{"formula": "VKCl6", "sg": "F-43m, cubic", "xc": "r2SCANh", "computed band gap [eV]": 1.6}
{"formula": "Hf2TiSiO8", "sg": "Cmm2", "xc": "DFT (r2SCAN)", "computed band gap [eV]": 2.6}
{"formula": "Sc4GeO8", "sg": "C2/m, monoclinic", "xc": "TASK", "computed band gap [eV]": 4.8}
{"formula": "La3O2S", "sg": "P-3m1, trigonal", "case": "on the lattice of La3N2S", "xc": "r2SCAN+rVV10+SOC", "computed band gap [eV]": 0.0}
{"formula": "Ta2Ti3C2N3", "sg": "P3m1", "xc": "PBEsol+DMFT", "computed band gap [eV]": 0.0}
{"formula": "ZrS2", "sg": "R-3m", "case": "-0.5% biaxial strain in the (0001) plane", "xc": "LDA (VWN)", "computed band gap [eV]": 0.8, "lab value": "unstrained ZrS2 (1T, P-3m1): band gap = 1.7 eV"}
{"formula": "Sc2TaNbGe2", "sg": "P-4m2", "xc": "LDA+SOC", "computed band gap [eV]": 0.0}
{"formula": "Ta2Ti3Ir", "sg": "R-3m", "xc": "AM05", "computed band gap [eV]": 0.0}
{"formula": "P2Se", "sg": "P21/m", "case": "+1.5% biaxial strain in the (001) plane", "xc": "HSE06+D3(BJ)", "computed band gap [eV]": 0.5}
{"formula": "ordered Ga0.5Al0.5N", "sg": "R3m, rhombohedral", "case": "at 4 GPa", "xc": "hybrid DFT (HSE06)", "computed band gap [eV]": 4.2}
{"formula": "epsilon-bismuth oxide", "case": "+3% biaxial strain in the (100) plane", "xc": "hybrid DFT (HSE06)", "computed band gap [eV]": 3.4, "lab value": "Bi2O3 (phase not stated): band gap = 2.8 eV (n-type electrode)"}
{"formula": "ordered CdS0.25Se0.5Te0.25", "sg": "P4mm, tetragonal", "xc": "DFT (LDA)", "computed band gap [eV]": 0.0}